Simulation summary

Task: estimate the vdW-DF2 result for MoW₂O₉ (Cmmm).
Answer: calculated bandgap 0.21 eV

Task: estimate the PET-OMAD-S (machine-learned potential) result for Hg₃Cd₅Te₈ (Pm) ((010)-plane biaxial strain: -1.5%).
Answer: cell volume per atom 33.9 Å3/atom

Task: estimate the PBE result for TiZrSi₄ (C2/m).
Answer: cell volume per atom 15.7 Å3/atom

Q: What does LDA give for a two-dimensional (2D) nanosheet of GaS (biaxial in-plane strain ε = +3%)?
A: The IP is 6.30 eV.

Q: What does PET-OMat-S (machine-learned potential) give for Mg₃Ca₃N₄ (P2/m)?
A: The lowest zone-center optical phonon frequency (negative if imaginary) is 43.57 cm⁻¹.

Task: estimate the PET-OMat-S (machine-learned potential) result for layered perovskite Sr2RuO4 (I4/mmm) (+2% uniaxial strain along [100]).
Answer: cell volume per atom 14.1 Å3/atom
In the lab, unstrained Sr2RuO4 (I4/mmm) shows a volume of 13.56 Å³/atom (diffraction).

Q: What does r2SCAN give for Ge₂Bi₂S₅ (Cm)?
A: The calculated density is 5.250 g/cm³, the mean nearest-neighbour (NN) spacing is 2.511 Å, the cell length a is 12.50 Å, the unit cell dimension b is 5.556 Å, the lattice parameter c is 8.720 Å and the β (conventional cell) is 130.9 degrees.

Task: estimate the LDA result for PbFCl-type BiOBr ((001)-plane biaxial strain: +0.8%).
Answer: hole effective mass (harmonic mean over directions) 1.099 mₑ

Q: What does optB88-vdW give for AuLuGe (P6₃mc) (uniaxially strained by -1% along [0001]) (remark: doubtful)?
A: The density of states within about 0.2 eV of the Fermi energy is 0.153 states/eV per atom.

Task: estimate the PBE result for TaTiSi₂ (R-3m).
Answer: cell length a 3.602 Å, lattice parameter c 17.89 Å, calculated density 7.059 g/cm³, mean nearest-neighbour (NN) spacing 2.550 Å, smallest first-neighbour distance of tantalum 2.578 Å and maximum first-shell Ta–neighbour separation r_max 2.578 Å

Q: What does PBEsol give for Ni₃CoSi₄ (Pm) (+4.5% biaxial strain parallel to (010), zero out-of-plane strain)?
A: The calculated bandgap is 0.00 eV.

Q: What does PBE+D3 give for cubic AlLaO₃?
A: The calculated direct band gap is 3.481 eV.
In experiments on AlLaO3 (perovskite, R-3c), the band gap is 5.6 eV.

Q: What does optB88-vdW give for NiPtCoFe (Pmmm) ((010)-plane biaxial strain: +0.8%)?
A: The density of states within about 0.2 eV of the Fermi energy is 0.742 states/eV per atom, the mean Fermi speed is 3.570 10⁵ m/s, the near-E_F spin polarization is -50.39 %, the highest spin magnetic moment among all atomic sites is 2.938 μB, the energy difference ΔE with respect to the unstrained lattice is 0.719 meV/atom and the mean in-plane stress σ_∥ (positive = tensile) is 1.184 GPa.

Task: estimate the PBEsol result for AlYO₃ (R-3c) ((0001)-plane biaxial strain: -0.5%) (remark: without LO-TO splitting).
Answer: highest optical phonon frequency at Γ 773 cm⁻¹

Task: estimate the PBE+D4 result for Al₂NP (Pmc2₁).
Answer: ΔE_f -0.90 eV per atom

Q: What does r2SCAN give for a two-dimensional (2D) nanosheet of SnZrSe₄ (biaxial in-plane strain ε = -1.2%)?
A: The density of states within about 0.2 eV of the Fermi energy is 0.122 states/eV per atom, the energy difference ΔE with respect to the unstrained lattice is 3.003 meV/atom and the average in-plane stress σ_2D (+ tensile, − compressive) is -0.962 N/m.

Task: estimate the PBE+D3(BJ) result for BiSbSeTe₂ (P2₁/m) (uniaxially strained by +1.2% along [100]).
Answer: cell length a 7.445 Å, unit cell dimension b 4.231 Å, lattice parameter c 10.13 Å, calculated density 7.147 g/cm³, mean nearest-neighbour (NN) spacing 2.995 Å and smallest first-neighbour distance of tellurium 2.958 Å

Q: What does HSE06 give for ScLaSi₂O₇ (C2)?
A: The calculated bandgap is 6.49 eV.

Task: estimate the PBE result for Al₂ZnO₄ spinel (Fd-3m).
Answer: K_0 189 GPa
When it is measured, the bulk modulus is 211 GPa (polycrystal).

Task: estimate the SevenNet-0 (machine-learned potential) result for CaB2SnO6 (R-3).
Answer: cell volume per atom 11.4 Å3/atom
As measured, it has a volume of 10.96 Å³/atom (diffraction).

Task: estimate the PBEsol result for AgBiV2O7 (C2).
Answer: ΔE_f -1.85 eV per atom

Task: estimate the PBE result for α-Rh₂O₃ ((0001)-plane biaxial strain: +1.6%).
Answer: CBM effective mass 2.17 mₑ

Task: estimate the PBE result for SnZnCu₂Se₄ (I-42m) (+1.5% biaxial strain parallel to (100), zero out-of-plane strain).
Answer: energy difference ΔE with respect to the unstrained lattice 3.931 meV/atom and mean in-plane stress σ_∥ (positive = tensile) 1.700 GPa

Q: What does PBE give for TiSiC₂ (P3m1) ((0001)-plane biaxial strain: -1%)?
A: The cell volume per atom is 11.7 Å3/atom.